crystal & symmetry & case & functional & atomic volume [Å^3/atom] & lab value \\
\hline
SrMg$_5$ & P6/mmm & - & vdW-DF2 & 28.0 & - \\
CsBe$_4$P$_3$ & P4/mmm & - & PBEsol & 16.5 & - \\
CsKRb$_2$Br$_4$F$_4$ & Amm2 & - & r2SCAN & 27.3 & - \\
HfZnCuAl & F-43m & - & MACE-MPA-0 (machine-learned potential) & 15.2 & - \\
ZrSi & Fm$\bar{3}$m & - & LDA & 18.6 & ZrSi (Cmcm): volume 17.49 Å³/atom (diffraction) \\
Nb2AlC & R-3m & +3% biaxial strain in the (0001) plane & r2SCAN & 15.4 & - \\
Hf$_3$Pt$_3$Ge$_2$C & I$\bar{4}$m2 & - & mBEEF & 17.8 & - \\
Ta$_2$NbW$_3$ & P4/mmm & - & MS0 & 16.5 & - \\
La$_2$AlTe & P4/mmm & - & PBEsol & 32.0 & - \\
Ba2SrAl2As4 & C2/m & - & PET-OMAD-S (machine-learned potential) & 27.4 & - \\
BaAuSnGe$_2$ & I4mm & - & HSE06 & 24.7 & - \\
W$_2$RuNi & P4/mmm & - & TM & 13.9 & - \\
ZnGeAs$_2$ & Pna2$_1$ & - & PBEsol & 22.4 & ZnGeAs2 (I-42d): volume 22.40 Å³/atom (diffraction) \\
SrMgIn$_2$Zn$_2$ & P$\bar{3}$m1 & - & PET-OMAD-S (machine-learned potential) & 23.0 & - \\
Pb$_3$Sn$_3$S$_2$Se$_4$ & P$\bar{3}$m1 & +1.5% axial strain in the [1$\bar{1}$00] direction & rev-vdW-DF2 & 28.5 & - \\
Cu2ZnGeTe4 & I-42m & +0.75% uniaxial strain along [100] & HSE06 & 27.5 & - \\
Ca$_3$In$_2$As$_4$ & C2/m & - & PET-OMat-S (machine-learned potential) & 28.7 & - \\
Li$_2$CdSiSeSTe$_2$ & Cm & - & SevenNet-0+D3(BJ) (machine-learned potential) & 24.8 & - \\
HfPdZn2 & F-43m & - & TM & 15.5 & - \\
TiVGe$_4$ & F222 & - & HISS & 14.6 & - \\
SrPdP & P6$_3$/mmc & - & optB88-vdW & 22.2 & - \\
ScAl$_3$GeO$_8$ & Cm & - & r2SCAN & 10.7 & - \\
ZnHg$_4$S$_2$Te$_3$ & R3m & - & PBEsol & 29.5 & - \\
Rb$_2$ZrClI$_4$Br & I4mm & - & r2SCAN+rVV10+SOC & 38.4 & - \\
Sn3TeSe5 & R3 & - & rVV10 & 28.1 & - \\
Ba$_2$MgB$_2$S$_6$ & C2/m & - & r2SCAN & 22.7 & - \\
BiSeBr & P2$_1$/m & - & rVV10 & 32.9 & - \\
Tl2SeSO5 & P1 & - & HSE06 & 20.8 & - \\
HfCl$_4$ & I$\bar{4}$2m & - & HSE06+D3 & 34.8 & HfCl4 (P2/c): volume 27.35 Å³/atom (diffraction) \\
L10 PtMn & - & under biaxial strain of +0.75% in the (110) plane & r2SCAN & 14.9 & unstrained PtMn (P4/mmm): volume 13.79 Å³/atom (diffraction) \\
TiWAlC & P-3m1 & - & optB88-vdW & 13.6 & - \\
Na$_2$SiGeH$_6$ & Pm & - & MACE-MPA-0+D3(BJ) (machine-learned potential) & 13.0 & - \\